Simulation summary

rhombohedral HgAl4As4S (R3m) (lattice parameters set to HgGa4As4S values) was studied in MACE-MPA-0 (machine-learned potential), where its lowest optical phonon frequency at Γ (imaginary shown as negative) equals 23.04 cm-1.

Ti6GaSi (Pm-3) was studied in DFT (PBEsol), where its volumetric mass density equals 5.197 g/cm3, its mean nearest-neighbour distance equals 2.552 angstrom, its length of lattice vector a equals 4.973 angstrom and its average of the 14 shortest interatomic distances from the Ti site equals 2.890 angstrom.

orthorhombic MoTa3 (Immm) (under an applied pressure of 8 GPa) was studied in DFT (PBEsol), where its average volume per atom equals 16.4 Å³ per atom.

triclinic Ge2AlGa3O8 (P1) was studied in DFT (r2SCAN), where its average volume per atom equals 14.5 Å³ per atom.

Rb3Na2I5 (Immm) was studied in DFT (PBEsol), where its average volume per atom equals 40.1 Å³ per atom.

Within HSE12s, wolframite-type nickel(II) molybdate (P2/c) (under biaxial strain of -2% in the (010) plane) (remark: not the ground state) is found to have a maximum local spin moment of 1.792 μB, a strain energy of 8.118 meV/atom and a ⟨σ_∥⟩ (tension positive) of -6.314 GPa. When unstrained NiMoO4 (C2/m) is measured, the ordered moment is 1.45 μB (for Ni, 1.5 K, neutron powder diffraction).

Within DFT (r2SCAN), Hg2SiS4 (I-42m) (remark: without LO-TO splitting) is found to have an ω_max(Γ) of 518 cm-1.

Ca2HgZnS4 (R3m) was studied in DFT (r2SCAN) (remark: without LO-TO splitting), where its ω_max(Γ) equals 347 cm-1.

Within DFT (PBEsol), cubic CmNi2 (Fd-3m) (remark: not the ground state) is found to have a C44 of 62.81 GPa, a maximum local spin moment of 6.488 μB, a Poisson's ratio (Voigt–Reuss–Hill average) of 0.332, a polycrystalline longitudinal sound velocity of 3.905 km s⁻¹, a S-wave velocity of the polycrystalline material of 1.956 km s⁻¹ and a Debye temperature derived from elastic moduli of 266.8 K.

cubic CsK3AuCl3 (Pm-3m) (under biaxial strain of -3% in the (111) plane) was studied in SCAN+rVV10, where its average volume per atom equals 34.3 Å³ per atom.

Within PET-MAD-S 1.6 (machine-learned potential), orthorhombic palladium diantimonide (Pnnm) (remark: without LO-TO splitting) is found to have an ω_max(Γ) of 195 cm-1.

Within PBEsol+D3(BJ), trigonal AlSiCN (P3m1) (under biaxial strain of -1.5% in the (11-20) plane) is found to have a computed E_g (direct) of 4.442 eV.